Benchmark for Sc2(SeO3)3 (P63/m)

Volume: lab: 15.68 Å³/atom (diffraction) | calculated: DFT-HSE06 16.56 Å³/atom; r²SCAN+rVV10 15.15 Å³/atom; DFT-r2SCAN 15.9 Å³/atom